DFT results

CeTe (Fm-3m) / PW91 / net magnetic moment μ: 0.6 μB/atom
trigonal Y$_2$InN$_3$ (P-3m1, #164), under 10 GPa pressure / PET-OMat-S (machine-learned potential) / polycrystalline shear modulus in the Voigt-Reuss-Hill approximation: 106.2 GPa / VRH Young's modulus: 269.0 GPa / stiffness matrix element C11: 350.8 GPa / stiffness matrix element C12: 123.5 GPa / stiffness matrix element C13: 115.0 GPa / stiffness matrix element C33: 321.2 GPa
rhombohedral CTi$_3$O$_8$ (R3m, #160) / r2SCAN (remark: doubtful: it includes the strain energy of another functional's geometry) / formation energy per atom: -2.6 eV/atom
orthorhombic Ag$_2$PdO$_2$ (Immm, #71), under 4 GPa pressure / WC / lowest zone-center optical phonon frequency (negative if imaginary): 33.37 1/cm
monoclinic Ge$_2$ZrTiO$_8$ (P2, #3), +0.75% biaxial strain parallel to (001) / MACE-MPA-0+D3(BJ) (machine-learned potential) / strain energy: 1.063 meV per atom / avg. in-plane stress (+ = tension): 1.923 GPa
rhombohedral NiPt (R-3m, #166), using the NiFe cell parameters / PBE / mean density of states in a window of roughly ±0.2 eV centred on E$_F$: 1.293 states/eV per atom / mean carrier speed at the Fermi energy: 3.780 10⁵ m/s / DOS spin polarization near E$_F$: -54.48 % / maximum atom-resolved spin moment: 0.650 μB [lab value: unstrained Ni0.5Pt0.5 (alloy, Fm-3m): ordered moment 0.28 μB (for Ni, magnetic diffuse neutron scattering)]
orthorhombic TlCl (Cmcm, #63) / PBEsol / polycrystalline shear modulus in the Voigt-Reuss-Hill approximation: 6.87 GPa / VRH Young's modulus: 18.58 GPa / E − E(CsCl-type): -4.56 meV per atom / Voigt-Reuss-Hill Poisson ratio ν$_{VRH}$: 0.353 / speed of sound (longitudinal, polycrystalline): 2.099 km/s [lab value: TlCl (CsCl type, Pm-3m): Poisson's ratio 0.33 (300 K, Hill average from single-crystal constants, ultrasonic pulse), longitudinal speed of sound 2.276 km/s (300 K, Hill average from single-crystal constants, ultrasonic pulse); TlCl (Pm-3m): shear modulus 9.3 GPa, Young's modulus 25 GPa]
WMoSTe$_3$, two-dimensional (2D) nanosheet / PBEsol (remark: doubtful) / E$_{vac}$ − E$_{VBM}$: 4.7 eV